Y6Pd5Zn [Cmmm] by r2SCAN → volume 21.6 Å3/atom
Sr2HfZrP4 [P2/m] by r2SCAN → volume 22.9 Å3/atom
Na2PaTiS4 [P2/m] by r2SCAN → volume 21.0 Å3/atom
Tl4Ta2S11 [P-1] by r2SCAN+rVV10 → volume 25.4 Å3/atom; vs observed: volume 25.74 Å³/atom (diffraction)
K2Be2AmF8 [R-3m] by r2SCAN → volume 13.3 Å3/atom
ScNiRh2 [P4/mmm] by r2SCAN → volume 14.0 Å3/atom
ordered Ba0.75Ca0.25Ag [P4/mmm] by r2SCAN → volume 31.6 Å3/atom
Zr2Mn3Al [C2/m] by r2SCAN → volume 16.9 Å3/atom
Co2MnS4 [Imma] by r2SCAN → volume 16.0 Å3/atom
La2PdSn6 [Amm2] by r2SCAN → volume 27.5 Å3/atom
Na3MnNp2Te6 [C2/m] by r2SCAN+rVV10 → volume 30.8 Å3/atom
Al2SnO4F2 [Pnma] by r2SCAN → volume 11.2 Å3/atom
PuNiP [P63/mmc] by r2SCAN → volume 17.4 Å3/atom
Ba3P2Se8 [P-3m1] by r2SCAN+rVV10 → volume 29.0 Å3/atom
Hf2TaC2 [C2/c] by r2SCAN → volume 14.3 Å3/atom
FeBr3 [P1] by r2SCAN+U+rVV10 → volume 31.9 Å3/atom
Au2P2S6 [C2/m] by r2SCAN+rVV10 → volume 21.7 Å3/atom
SrMg2Zn2Sn2 [R-3m] by r2SCAN → volume 23.7 Å3/atom
FrKAt2 [R-3m] by r2SCAN+rVV10 → volume 54.2 Å3/atom
RbEuIrH6 [F-43m] by r2SCAN → volume 13.5 Å3/atom
LaW9O28 [P6mm] by r2SCAN+U → volume 14.8 Å3/atom
Sc2RhIr [Fm-3m] by r2SCAN → volume 16.6 Å3/atom
Rb2YNpTe4 [P2/m] by r2SCAN+rVV10 → volume 37.8 Å3/atom
Ba2SiSe2S2 [P21/m] by r2SCAN+rVV10 → volume 28.1 Å3/atom
BaAuZn2Ga [I4mm] by r2SCAN → volume 22.2 Å3/atom
PtGeF6 [C2/m] by r2SCAN+rVV10 → volume 12.7 Å3/atom
Tl2Cu3(AsF6)F6 [R-3m] by r2SCAN+U+rVV10 → volume 15.5 Å3/atom
Rb2NaNp3S8 [Pc] by r2SCAN+rVV10 → volume 30.9 Å3/atom
Ca2Ag3Au4 [Fmmm] by r2SCAN → volume 20.3 Å3/atom
LaScRu [P4/nmm] by r2SCAN → volume 23.4 Å3/atom
Tl4N2Br5 [C2/m] by r2SCAN+rVV10 → volume 29.2 Å3/atom
Y6As5Se [C2/m] by r2SCAN → volume 24.6 Å3/atom